{"formula": "Ge5 S1 Se2 Te2", "sg": "Cm, no. 8", "xc": "PET-OMat-S (machine-learned potential)", "lowest optical-branch frequency at the BZ center (negative for an imaginary mode) [cm⁻¹]": 41.66}
{"formula": "Ge2 S1 Se1", "sg": "Cm, no. 8", "case": "(010) surface, 9.6 Å thick", "xc": "GGA-PBEsol", "ionization potential [eV]": 4.70, "observed": "Ge2 S1 Se1 (alloy, Pnma): ionisation energy 5.6 eV (XPS)"}
{"formula": "Al3 As1 N2", "sg": "Imm2, no. 44", "case": "(100) surface, 6.6 Å thick", "xc": "GGA-PBE", "surface energy per unit area [J m-2]": 0.90}
{"formula": "Cd2 Te3 Zn1", "sg": "I-4m2, no. 119", "case": "copper-on-zinc substitution, substituted fraction x = 1/5", "xc": "PBE0", "calculated widest band gap in the vicinity of the Fermi level [eV]": 1.351, "maximum local spin moment [μB]": 0.088}
{"formula": "C1 N1 Zr2", "sg": "Pmmm, no. 47", "case": "sulfur-on-nitrogen substitution, in-plane biaxial strain of +3%, (100) orientation (pseudocubic {110}), 1-in-8 substitution", "xc": "GGA-PBEsol", "near-Fermi-level density of states (DOS, window half-width ≈ 0.4 eV) [states/eV per atom]": 0.269}
{"formula": "Pd3PtHg2Te6", "sg": "C2/m", "xc": "PW91", "formation enthalpy [eV per atom]": -0.27}
{"formula": "VF2", "sg": "P42/mnm", "case": "(001) surface, 4.9 Å film", "xc": "GGA-PBE", "magnetic moment per atom [Bohr magnetons per atom]": 1.00}
{"formula": "Al4 Hf1 O10 Ti1", "sg": "Amm2, no. 38", "case": "nitrogen-on-oxygen substitution (next to 2 Al and 2 Hf), x_N = 5%", "xc": "WC", "total spin magnetic moment of the cell [μB]": 1, "maximum local spin moment [μB]": 0.240}
{"formula": "Al1 Mo6 Pt1", "sg": "Pm-3, no. 200", "case": "neutral carbon interstitial, relative to the pure elements, supercell of 32 atoms", "xc": "GGA-PBEsol", "energy of formation [eV]": 2.27}
{"formula": "CaB6", "sg": "Pm-3m", "case": "(110) surface, 14.6 Å film", "xc": "DFT-LDA", "vacuum work function [eV]": 5.24, "observed": "CaB6 (Pm-3m): work function 2.86 eV (thermionic emitter)"}
{"formula": "F4 Pb1 Sn1", "sg": "C222_1, no. 20", "case": "indium-on-tin substitution, substituted fraction x = 1/4", "xc": "HSE06 hybrid DFT", "remark": "doubtful", "calculated widest band gap in the vicinity of the Fermi level [eV]": 1.578, "total spin magnetic moment of the cell [μB]": 1, "observed": "undoped F4 Pb1 Sn1 (fluorite, Fm-3m): band gap 3.5 eV (quenched to room temperature)"}
{"formula": "Cs2SnI6 double perovskite", "case": "(111) surface, 20.9 Å thick", "xc": "GGA-PBE", "electron affinity (EA) [eV]": 5.29}